Ag2BeSiTeSe3 [P1, triclinic] | r²SCAN | ρ_calc: 5.40 g/cm3 | E_coh: 3.41 eV atom⁻¹
Sc2WO6 [P2/c, monoclinic], gap: HSE06, wavelength: 589, thickness: 500 | r²SCAN with independent particles and HSE06's gap, at 589 nm | real part of the refractive index at 589 nm (provided the direct gap exceeds the photon energy): 2.28 | optical birefringence at λ = 589 nm (provided ħω is below the direct bandgap): 0.104
Mn4Co3Ni [Im-3m, cubic] | r²SCAN | maximum atomic magnetic moment μ_max: 3.23 μ_B | magnetic polarization J: 2.13 T | magnitude of the spin polarisation of the Fermi-level density of states: 84 % | min(E_non-FM) − EFM: 83 meV per magnetic atom
Ba2La2Ga9Al3Th2N18 [P1, triclinic] | GGA-PBEsol | heat of formation: -0.91 eV atom⁻¹
Rh2WO6 [P-31m, trigonal] | r²SCAN+U | volume: 10.4 Å³/atom
3R-tungsten disulfide [R3m, rhombohedral] | r²SCAN+D4 | calculated smallest direct bandgap minus fundamental bandgap of an isolated layer: 0.00 eV | monolayer ionization potential: 5.93 eV | vacuum level difference across the freestanding monolayer: 0.00 eV | calculated bulk-to-monolayer band-gap widening: 0.75 eV | 2D magnetization M2D of a freestanding layer: 0 μB per nm²
ZrTeSe [P3m1, trigonal] | r²SCAN+D4 | visible light transmittance of a film 10 nm thick: 52 % | energy width of the hyperbolic regime: 0.00 eV | chroma: 26 | lightness in CIE L*a*b* colour space: 69 | colour coordinate a*: 7 | CIE 1976 colour parameter b*: 25
Be8BAsSe2S6 [P3m1, trigonal], temperature: 300 | r²SCAN | LTC in the direction of easiest heat flow at 300 K from the phonon Boltzmann equation at the r2SCAN level: 88.73 W/(m·K) | direction-averaged phonon thermal conductivity of the isotopically pure crystal at 300 K from the Boltzmann transport equation with r2SCAN: 86.06 W/(m·K) | Γ_4ph/Γ_total of heat-carrying phonons at 300 K (r2SCAN, BTE): 4.3 % | cutoff MFP giving half of the total lattice thermal conductivity at 300 K by the BTE with the r2SCAN meta-GGA: 132.2 nm | κph,a (300 K, r2SCAN BTE): 88.73 W/(m·K) | lattice thermal cond. κ_latt ∥ b (T = 300 K, r2SCAN, Boltzmann eq.): 88.73 W/(m·K)
Ti2GeO6 [I41/amd, tetragonal] | r²SCAN+rVV10 | ρ_calc: 4.40 g/cm3 | energy relative to the most stable decomposition products: 53 meV/atom | E_coh: 6.26 eV atom⁻¹
Mg2NiCuSnSb [R3m, rhombohedral] | r²SCAN+rVV10 | G: 45 GPa | Young's modulus E: 115 GPa
Ni2PdPtO6 [R3] | r²SCAN+U | B0: 201 GPa
Cu3Be2B6O14 [P-43m, cubic] | r²SCAN+U | heat of formation: -2.10 eV atom⁻¹
lithium metatitanate [Fddd, orthorhombic] | r²SCAN+U | volume: 8.8 Å³/atom [observed: Li2TiO3 (C2/c): volume = 8.86 Å³/atom (diffraction)]
Au4Be3 [P4/mmm, tetragonal] | r²SCAN | volume: 13.4 Å³/atom
WBO4 [I41/amd] | r²SCAN+U | G: 129 GPa | Young's modulus E: 334 GPa
CsInGe2Br6 [R3] | TASK | excess of the minimum direct energy gap over Eg (DFT, TASK functional): 0.00 eV
Ho6RuO12 [R-3, rhombohedral] | r²SCAN (remark: 4f moments left out; the magnetic order is undecided) | magnetic moment per atom: 0.11 Bohr magnetons per atom
RuAsP [Pmn21, orthorhombic] | HSE | calculated electronic band gap: 1.01 eV [observed: RuAsP (phase not stated): optical gap = 0.8 eV (298 K, approximate, sintered powder, diffuse reflectance)]
gallium selenide [I4/mcm, tetragonal], (110) slab | r²SCAN (remark: may be polar) | specific surface energy: 0.50 J/m^2
Cs2PbSi [I41/a, tetragonal], temperature: 300 | Boltzmann equation in r²SCAN | directionally averaged lattice contribution to the thermal conductivity at 300 K (DFT, r2SCAN): 0.22 W/(m·K) | smallest eigenvalue of the κL tensor at 300 K (r2SCAN-BTE): 0.20 W/(m·K) | r2SCAN Boltzmann-transport lattice thermal conductivity anisotropy (highest/lowest direction) at 300 K: 1.11 | average phonon linewidth-to-frequency ratio at 300 K from the Boltzmann transport equation with r2SCAN: 5.51 % | fraction of the phonon thermal conductivity carried by interband tunneling at 300 K (r2SCAN BTE): 39.19 %
Ag3Au3In [Imm2] | r²SCAN | heat of formation: -0.09 eV atom⁻¹
half-Heusler yttrium platinum antimonide, (100) slab | r²SCAN | specific surface energy: 1.20 J/m^2
InS [C2/m] | r²SCAN | calculated electronic band gap: 1.37 eV [observed: InS (β, orthorhombic, Pnnm): band gap = 2.07 eV (indirect)]
LiTl2FeF6 [Fm-3m, cubic] | HSE | calculated electronic band gap: 3.46 eV
Cs2BaIr [Cmcm] | optB86b-vdW | magnetic moment per atom: 0.00 Bohr magnetons per atom
RbNbSe3 [P212121, orthorhombic], temperature: 600, bands: hse06, carriers: electrons, doping: 19 | strained cells' stresses (r²SCAN+rVV10) | longitudinal elastic constant cl (input to AMSET): 47 GPa
c-boron nitride, temperature: 300 | r²SCAN | lattice thermal conductivity along the c axis at 300 K (BTE, r2SCAN): 849.73 W/(m·K) | κL(isotopically pure)/κL(natural) − 1 (r2SCAN, 300 K): 121.2 % [observed: thermal conductivity = 760 W/(m K) (cubic, 300 K)]
scandium niobate [I41md, tetragonal], (100) slab | r²SCAN | specific surface energy: 0.74 J/m^2
ordered Mg0.75Cd0.25Sb2 [C222, orthorhombic] | HSE | calculated min. direct gap: 1.31 eV
SrFe2Al4Si2 [P4/mmm, tetragonal] | Meep, on r²SCAN | 365 nm extinction ratio as a wire-grid polarizer: 29.3 dB | WGP transmittance at 365 nm: 65 %
MgRhGa [P-3m1], (10-12) surface | r²SCAN | specific surface energy: 0.98 J/m^2
MgRu2O8 [P1, triclinic] | HSE | HSE06 birefringence at 193 nm: 0.613 | n(193 nm, HSE06): 2.14